At the HSE06 hybrid DFT level, trigonal Ni2PdCl6 in P-3m1, trigonal shows a computed energy gap of 2.25 eV.
At the r2SCAN+U level, rhombohedral PbMnF6 in R-3, rhombohedral shows a V/N of 15.4 Å³ per atom.
At the r2SCAN+rVV10 level, monoclinic Cs4PdPb4Te in C2/m, monoclinic shows a V/N of 42.0 Å³ per atom.
According to r2SCAN+U fit to orders, monoclinic NiVO(PO4) in C2/c, monoclinic (transition: Curie) has a Curie-Weiss temperature from energy mapping of 62 K.
At the r2SCAN meta-GGA level, tetragonal CsMgCuC4 in I-4m2, tetragonal shows a formation energy per atom of 0.48 eV per atom.
According to r2SCAN meta-GGA, orthorhombic SrAlSbTe4 in Imma, orthorhombic has a V/N of 35.6 Å³ per atom.
At the HSE06 hybrid DFT level, hexagonal BaGeTeO6 in P-6c2, hexagonal shows a computed lowest direct bandgap of 5.32 eV.
According to r2SCAN+rVV10, orthorhombic Be4Si2O7(OH)2·H2O in Imm2, orthorhombic has a formation energy per atom of -2.43 eV per atom.
At the r2SCAN meta-GGA level, hexagonal beryllium difluoride (BeF2) in P61, hexagonal shows a net magnetization of 0.00 μ_B/atom.
At the r2SCAN+U level, orthorhombic vanadium trioxide (V2O3) in Pbcn, orthorhombic shows a computed lowest direct bandgap of 0.06 eV. Experiment gives V2O3 (monoclinic, antiferromagnetic insulator, C2/c) a band gap of 0.75 eV (single crystal, optical conductivity).
At the r2SCAN+rVV10 level, Rb2PdI2Br4 in I4/mmm shows a V/N of 33.4 Å³ per atom. As measured, it has a volume of 35.45 Å³/atom (diffraction).
According to r2SCAN+rVV10, monoclinic Rb4PdC16Br6 in Cm, monoclinic has a mass density of 3.55 g/cm3 and an energy of cohesion of 5.79 eV per atom.
At the r2SCAN+rVV10 level, trigonal NaMg2PBr2 in P-3m1, trigonal shows a mass density of 2.89 g/cm3, an energy relative to competing phases of 37 meV per atom and an energy of cohesion of 3.21 eV per atom.
At the r2SCAN meta-GGA level, triclinic Na2SbAsSe4 in P1, triclinic shows a V/N of 27.5 Å³ per atom.
At the r2SCAN+rVV10 level, rhombohedral Ca6Rh in R-3, rhombohedral shows a mass density of 2.17 g/cm3, an energy relative to competing phases of 14 meV per atom, an energy of cohesion of 2.88 eV per atom and an electronic density of states at the Fermi level N(E_F) of 0.73 per eV per atom.
According to r2SCAN meta-GGA, tetragonal CeZr2O6 in P42/nmc, tetragonal has a bulk elastic modulus of 176 GPa.
At the r2SCANh level, wolframite-type indium orthoniobate shows a computed lowest direct bandgap of 4.79 eV, a mass density of 6.28 g/cm3 and an energy relative to competing phases of -59 meV per atom.
At the HSEsol level, monoclinic Tl2PbBr6 in P21/c, monoclinic (spin-unpolarized) shows a computed lowest direct bandgap of 1.37 eV and a mass density of 6.11 g/cm3.
According to r2SCAN meta-GGA, cubic VCo6Be16 in Fd-3m, cubic has a G of 68 GPa and a tensile modulus of 175 GPa.
According to HSE06 hybrid DFT, trigonal SrInAlAs2 in P-3m1, trigonal has a computed lowest direct bandgap of 0.75 eV.
According to r2SCAN meta-GGA, tetragonal BaLaNiRuO6 in I-4, tetragonal has a V/N of 12.5 Å³ per atom.
At the r2SCAN meta-GGA level, GdCdAl3 in I4mm shows a V/N of 20.8 Å³ per atom.
According to HSE06 hybrid DFT, Na3CrF6 in P21/c has an E_g (HSE06) of 5.99 eV.
According to r2SCAN meta-GGA, tetragonal SrLaCuO4 in I4mm, tetragonal (spin-unpolarized) has a mass density of 6.41 g/cm3, an energy of cohesion of 5.47 eV per atom and an electronic density of states at the Fermi level N(E_F) of 0.252 per eV per atom.